SevenNet-l3i5 (machine-learned potential) gives Cr5MnRh6 in Cmmm (remark: not the ground state) a bulk modulus of 186 GPa.
PBEsol gives an iron substitutional on ruthenium in O6Ru2Sr in P-31m (1 out of 6) (remark: doubtful: the cells may be in different spin or electronic states, so their differences needn't come from the stated change) a substitution energy of -0.96 eV.
PBEsol gives Pb3TeSeBr2 in P-1 a formation energy of -0.66 eV per atom.
HSE06 gives the (11-20) facet of CaNiSi2 in P63/mmc (t_film = 7.7 Å) a calculated band-gap energy of 0.00 eV.
r2SCAN predicts that a neutral chromium monovacancy in As2Cr in Pnn2 (simulation box of 36 atoms) (remark: doubtful: the moment doesn't fit the electron count, so bands are partly filled on this k-mesh) has a net spin magnetic moment per cell of 2.199 μ_B and a maximum local spin moment of 2.808 μ_B.
HSE06 predicts that CoIrZr2 in Cmcm has an average DOS within approximately ±0.4 eV of the Fermi level of 0.347 states/eV per atom.
r²SCAN+D3(BJ) predicts that S2Ta2Te4W in Cm has an average DOS within approximately ±0.4 eV of the Fermi level of 0.266 states/eV per atom.
PBEsol gives the (110) facet of FeTa5 in P4/mmm (t_film = 6.7 Å) an average nearest-neighbor distance of 2.658 Å, a height difference between the highest and lowest nuclei in the film of 4.569 Å and a shortest interatomic distance of 2.449 Å.
PBEsol+DMFT predicts that the (110) facet of FePt2 in I4/mmm (t_film = 9.6 Å) has a max. long-lived d moment (PM state) of 2.907 μ_B and a highest instantaneous on-site magnetic moment of the d electrons of 3.047 μ_B.
r2SCAN predicts that the (100) facet of AgGa2Rh2 in P4/mbm (t_film = 7.1 Å) has a work function φ of 4.52 eV.
HSE06 gives Br6CrLiRb2 in P-3m1 a calculated band-gap energy of 3.05 eV.
r2SCAN gives an atomically thin sheet of FeS6Ta2 in C2/m (number of layers: 2) a total magnetic moment per atom of 0.27 μB per atom.
Experimentally, Mn3N2 (I4/mmm) has an ordered moment of 3.4 μB (for Mn, 11 K, neutron powder diffraction). SCAN+rVV10 predicts that Mn3N2 in P4/mmm has an average DOS within approximately ±0.4 eV of the Fermi level of 0.436 states/eV per atom and a maximum local spin moment of 3.225 μ_B.
r2SCAN gives the (11-20) facet of CGe3Si2 in P3m1 (t_film = 7.3 Å) a specific surface energy of 0.67 J m⁻².
r²SCAN+SOC gives an antimony substitutional on germanium (next to 4 Sn) in Ge2Sn in I-4m2 (1 out of 20) an average DOS within approximately ±0.4 eV of the Fermi level of 0.157 states/eV per atom.
r2SCAN gives Hf4PdSbTi2 in Pm a bulk modulus of 126 GPa.
PBEsol predicts that a manganese substitutional on silicon (site 1 of 3) in ordered Si0.5Ge0.5 in P63mc (1 out of 18) (remark: doubtful: the moment doesn't fit the electron count, so bands are partly filled on this k-mesh) has a calculated HOMO-LUMO energy gap ΔE_HL of 0.000 eV.
PBEsol gives a neutral indium monovacancy (site 2 of 2) in CsIn2O2Rb in Cm (simulation box of 36 atoms) a calculated maximum gap around the Fermi energy of 0.670 eV and a calculated HOMO-LUMO energy gap ΔE_HL of 0.000 eV.
HSE06 gives Ba7OSb4 in C2/m a formation energy of -1.41 eV per atom.
mBEEF gives a neutral oxygen monovacancy in OSc3 in P63/mcm (simulation box of 24 atoms) an average DOS within approximately ±0.4 eV of the Fermi level of 1.117 states/eV per atom.
PBEsol predicts that BiOS in I4/mmm has an isotropic shear modulus μ (Hill approximation) of 21.17 GPa, a Young's modulus E in the Hill approximation of 58.38 GPa, an elastic constant C11 of 147.1 GPa, an elastic constant C12 of 86.89 GPa and an elastic constant C13 of 39.54 GPa.
AM05 gives P4Ti in C2/c an average DOS within approximately ±0.4 eV of the Fermi level of 0.525 states/eV per atom.
MS-B86bl gives Ni3PdSi2Y4 in Cm (remark: doubtful: it includes the strain energy of another functional's geometry) a mixing energy relative to Y2Ni2Si and Y2Pd2Si in the Immm structure of 3.250 meV atom⁻¹.
PBEsol gives the (11-20) facet of AlGeN2Ti4 in P-6m2 (t_film = 7.4 Å) a specific surface energy of 2.33 J m⁻².
LDA predicts that the (11-20) facet of C4SiTiW2 in P3m1 (t_film = 6.4 Å) (remark: doubtful: it includes the strain energy of another functional's geometry) has a specific surface energy of 1.73 J m⁻².
PBEsol gives Sc2AsSe in R-3m a cell volume per atom of 19.8 Å³ per atom.
HSE06 gives the (11-20) facet of GeIrTi in P-6m2 (t_film = 6.4 Å) (remark: doubtful: it includes the strain energy of another functional's geometry) a specific surface energy of 2.08 J m⁻².
r2SCAN gives Ag substituting for Au (site 4 of 4) in CaAu4Al8Si in P4mm (1 in 8) a unit-cell parameter a of 4.217 Å, a unit-cell edge length c of 14.61 Å, an average nearest-neighbor distance at the 5-coordinate dopant site of 2.600 Å and a per-atom volume change ΔV/V_0 of 0.290 %.
r²SCAN+D3(BJ) predicts that In3Ga5Se4S4 in Pm has a harmonic mean of the directional hole effective masses of 0.372 m₀.
HSE06 gives Se2Zr in Fd-3m a cell volume per atom of 26.4 Å³ per atom.
r2SCAN predicts that a (001) slab of Fe3Pt2 (approximately 9 Å thick, {100} in cubic notation) has an average DOS within approximately ±0.2 eV of the Fermi level of 0.793 states/eV per atom, a degree of spin polarisation around E_F of -58.93 % and a maximum local spin moment of 3.205 μ_B.
PBEsol gives CsNa2TaSe4 in I-42m a static k value of 8.1.